{"compound": "Sr2ZrSnO6", "space_group": "C2/m", "system": "+1.5% biaxial strain in the (001) plane", "method": "SevenNet-0 (machine-learned potential)", "strain energy per atom [meV per atom]": 4.827, "⟨σ∥⟩ (tension positive) [GPa]": 3.643}
{"compound": "B1 La1 Pd3", "space_group": "#221", "system": "under an applied pressure of 16 GPa", "method": "r²SCAN", "near-Fermi-level density of states (DOS, window half-width ≈ 0.2 eV) [states/eV per atom]": 0.829}
{"compound": "θ-aluminum(III) oxide", "space_group": "#12", "system": "ε_[010] = +1.5%, uniaxial", "method": "GGA-PBE", "strain energy per atom [meV per atom]": 2.184, "axial stress under uniaxial loading (tensile positive) [GPa]": 4.811}
{"compound": "GeVCSn", "space_group": "P-4m2", "method": "PET-OMat-S (machine-learned potential)", "lowest q = 0 optical phonon frequency ν_opt (minus sign if imaginary) [cm-1]": 34.36}
{"compound": "Al2 Hf1 O6 Sr1", "space_group": "#44", "system": "constrained to the SrAl2TiO6 lattice", "method": "GGA-PBE", "computed lowest direct band-gap energy E_dir [eV]": 4.014}
{"compound": "As1 Fe1 O6 Sn1 Sr1", "space_group": "#146", "method": "GGA-PBE", "magnetic moment per atom [Bohr magnetons per atom]": 0.50}
{"compound": "In1 O3 Sc1", "space_group": "#194", "method": "GGA-PBEsol", "computed energy gap [eV]": 2.38}
{"compound": "Ru2FeSn", "space_group": "Fm-3m", "method": "rev-vdW-DF2", "magnetic moment per atom [Bohr magnetons per atom]": 1.03, "lab value": "saturation moment per atom 0.825 μB (Heusler, 77 K, in a field of 7 kOe)"}
{"compound": "NaBiS2", "space_group": "I41/amd", "system": "+3% biaxial strain in the (001) plane", "method": "rVV10", "computed lowest direct band-gap energy E_dir [eV]": 0.997, "lab value": "NaBiS2 (alloy, Fm-3m): band gap 1.4 eV (nanostructure, optical absorption)"}
{"compound": "α-nickel sulphide", "space_group": "#194", "system": "under biaxial strain of +1.2% in the (11-20) plane", "method": "PET-OMat-S (machine-learned potential)", "strain energy per atom [meV per atom]": 1.350, "⟨σ∥⟩ (tension positive) [GPa]": 1.377}
{"compound": "Li4NbO4", "space_group": "I4/m", "system": "at 16 GPa", "method": "GGA-PBE", "near-Fermi-level density of states (DOS, window half-width ≈ 0.2 eV) [states/eV per atom]": 0.028}
{"compound": "Co4 Mo1 Ti1", "space_group": "#216", "method": "GGA-PBE", "near-Fermi-level density of states (DOS, window half-width ≈ 0.2 eV) [states/eV per atom]": 1.717}
{"compound": "ordered In0.5Al0.5N", "space_group": "#156", "system": "under uniaxial strain of +2% in the [0001] direction, other dimensions fixed", "method": "HSE06@PBE", "computed lowest direct band-gap energy E_dir [eV]": 1.716, "lab value": "In0.5Al0.5N (alloy, wurtzite, P63mc): optical gap 2.56 eV (film, sputtered on sapphire, degenerate n-type 10^20-10^21 cm-3, Burstein-Moss shifted)"}
{"compound": "ordered Ba0.5Sr0.5Ga2Te4", "space_group": "#5", "method": "GGA-PBE", "remark": "doubtful: the gap is so narrow that the bands may be inverted", "me* [mₑ]": 0.20}
{"compound": "Ge2Y2Te5", "space_group": "P-3m1", "system": "-0.5% uniaxial strain along [1-100]", "method": "rev-vdW-DF2", "cell length a [Å]": 4.282, "length of lattice vector c [Å]": 17.42, "density [g/cm^3]": 5.753, "mean nearest-neighbour (NN) spacing [Å]": 2.986, "minimum first-shell distance around Y [Å]": 2.964, "longest Y bond length in the first coordination shell [Å]": 3.209}
{"compound": "Rb3TaO8", "space_group": "I-42m", "method": "GGA-PBEsol", "density [g/cm^3]": 4.750, "mean nearest-neighbour (NN) spacing [Å]": 1.866, "cell length a [Å]": 7.051, "length of lattice vector c [Å]": 7.950, "average distance from the Rb site to its first coordination shell [Å]": 2.838, "lab value": "a = 7.06, c = 8.07 Å (K3CrO8 type)"}
{"compound": "Nb1 Si4 Ti2 V1", "space_group": "#47", "system": "ε_biax = +3% in the (001) plane, all other strains zero", "method": "GGA-PBEsol", "computed energy gap [eV]": 0.00}
{"compound": "Al1 Lu1 O7 Zr2", "space_group": "#74", "method": "GGA-PBEsol", "lowest q = 0 optical phonon frequency ν_opt (minus sign if imaginary) [cm-1]": -276.8}
{"compound": "ordered Ga0.6Al0.4As", "space_group": "#160", "method": "r²SCAN", "me* [mₑ]": 0.08}
{"compound": "cubic perovskite lanthanum aluminium oxide", "method": "PBEsol+D3(BJ)", "computed energy gap [eV]": 3.43, "lab value": "LaAlO3 (amorphous): band gap 5.6 eV"}
{"compound": "ordered Ba0.5Sr0.5RuO3", "space_group": "#44", "system": "under biaxial strain of +2% in the (001) plane", "method": "HSE", "computed energy gap [eV]": 0.00}
{"compound": "chalcopyrite cadmium silicon diarsenide", "method": "GGA-PBEsol", "lowest q = 0 optical phonon frequency ν_opt (minus sign if imaginary) [cm-1]": 43.98}
{"compound": "AgBiPCl", "system": "sheet, -1% biaxial strain in its plane", "method": "GGA-PBEsol", "remark": "doubtful", "electron work function [eV]": 3.88}
{"compound": "ordered Al0.75Ga0.25P", "space_group": "#8", "method": "TASK", "computed energy gap [eV]": 2.53}
{"compound": "Au2 O4 Pb1", "space_group": "#88", "method": "MACE-MPA-0 (machine-learned potential)", "lowest q = 0 optical phonon frequency ν_opt (minus sign if imaginary) [cm-1]": 50.93}
{"compound": "MnNb2O6", "space_group": "P42/mnm", "method": "GGA-PBE", "maximum site-projected spin moment [μB]": 4.558}
{"compound": "Fe3Co4Ni5", "space_group": "Pmm2", "system": "+5.4% shear strain between [001] and [010]", "method": "GGA-PBE", "magnetic moment per atom [Bohr magnetons per atom]": 1.45}
{"compound": "F1 La1 Te1", "space_group": "#129", "method": "GGA-PBEsol", "hole effective mass mh* harmonically averaged over directions [mₑ]": 0.378, "Hill-averaged shear modulus GH [GPa]": 38.19, "Hill Young's modulus EH [GPa]": 98.12, "elastic stiffness c11 [GPa]": 118.5, "elastic stiffness c12 [GPa]": 56.82}
{"compound": "Ge1 O6 Si2", "space_group": "#5", "system": "ε_[100] = -2.4%, uniaxial", "method": "rigid-ion Morse (force field)", "average volume per atom [Å³ per atom]": 13.5}
{"compound": "TaVCN", "space_group": "R3m", "method": "GGA-PBE", "average volume per atom [Å³ per atom]": 10.1}
{"compound": "F12 Mn1 Na4 Si1", "space_group": "#166", "method": "optB86b-vdW", "remark": "doubtful: it includes the strain energy of another functional's geometry", "E_f [eV per atom]": -2.92}
{"compound": "fluorite ceric oxide", "system": "+1.5% shear, axes [110] and [001]", "method": "GGA-PBE", "lowest q = 0 optical phonon frequency ν_opt (minus sign if imaginary) [cm-1]": 252.9, "average high-frequency dielectric constant": 7.947, "long-wavelength index of refraction (isotropic average)": 2.819, "lab value": "unstrained CeO2 (cubic, Fm-3m): refractive index 2.2 (at 5000 nm); unstrained CeO2 (fluorite, Fm-3m): electronic permittivity 5.31"}